Compound	Space group	System	Method	Remark	Result	observed
Cu1 Ni1 Sc1 Sn1	No. 216	-	DFT (PBEsol)	-	electronic density of states near the Fermi level (within about 0.2 eV) 0.416 states/eV per atom; average vF 4.390 10⁵ m/s; modulus of rigidity (Hill average) 49.00 GPa; Young's modulus E in the Hill approximation 130.5 GPa; stiffness matrix element C11 162.2 GPa; stiffness matrix element C12 113.3 GPa	-
HgGa2Se2	R-3m	-	PET-OMat-S (machine-learned potential)	doubtful: it relaxed to a cell whose proportions differ from the given one's by over 8%	modulus of rigidity (Hill average) 6.52 GPa; Young's modulus E in the Hill approximation 16.24 GPa; Poisson's ratio (Voigt–Reuss–Hill average) 0.245	-
La4 Pd3 Pt3 Sr2	No. 139	-	PET-MAD-S 1.6 (machine-learned potential)	-	bulk modulus B0 62 GPa	-
Pt2 S1 Se5 Zr1	No. 156	-	HSE06+D3(BJ)	-	computed minimum vertical band gap 1.320 eV	-
In2 S1 Sb2 Se1 Te4	No. 8	-	HSE06+D3(BJ)	-	volume per atom 28 Å3/atom	-
Mg2PbGeSb4	I-4	-	MACE-MPA-0 (machine-learned potential)	-	modulus of rigidity (Hill average) 8.74 GPa; Young's modulus E in the Hill approximation 24.49 GPa; stiffness matrix element C11 50.18 GPa; stiffness matrix element C12 37.50 GPa; stiffness matrix element C13 36.28 GPa; stiffness matrix element C33 48.50 GPa	-
Mg1 Sr2 Zn1	No. 123	+3.38% [100]/[001] shear strain	hybrid DFT (HSE06)	-	lowest q = 0 optical phonon frequency ν_opt (minus sign if imaginary) 74.79 cm-1	-
Ag1 Br5 Pb2	No. 15	under 2 GPa	DFT (r2SCAN)	-	volume per atom 28 Å3/atom	Ag1 Br5 Pb2 (C2/c) at ambient pressure: volume 29.22 Å³/atom (diffraction)
Al3 Ga1 P2 Sb2	No. 8	-	PET-OMat-S (machine-learned potential)	-	enthalpy of formation -0.3 eV/atom	-
Sc2 Se1 Te1	No. 166	-	DFT (r2SCAN)	-	mass density 5.387 g cm⁻³; mean nearest-neighbour distance 2.769 Å; lattice parameter along the a axis 4.001 Å; cell parameter along the c axis 19.78 Å; Te-site bond length averaged over the 6 nearest neighbours 2.999 Å	-
RbCdP	P63/mmc	-	vdW-DF3-opt1	-	enthalpy of formation -0.4 eV/atom	-
Ag1 Lu1 Se2	No. 10	-	DFT (LDA)	-	effective mass of electrons 0.14 m0	-
Cr2 V3 W7	No. 71	-	DFT (r2SCAN)	-	electronic density of states near the Fermi level (within about 0.4 eV) 0.492 states/eV per atom	-
In3GaP3Sb	R3m	+1.5% uniaxial strain along [1-100]	PET-OMat-S (machine-learned potential)	without LO-TO splitting	maximum zone-center phonon frequency (no LO-TO splitting) 331 cm-1	-
Al2 As3 In6 Sb5	No. 8	-	PET-OMat-S (machine-learned potential)	-	volume per atom 32 Å3/atom	-
LaAg2	I4/mmm	-	hybrid DFT (HSE06)	-	electronic density of states near the Fermi level (within about 0.2 eV) 0.475 states/eV per atom; average vF 6.218 10⁵ m/s	-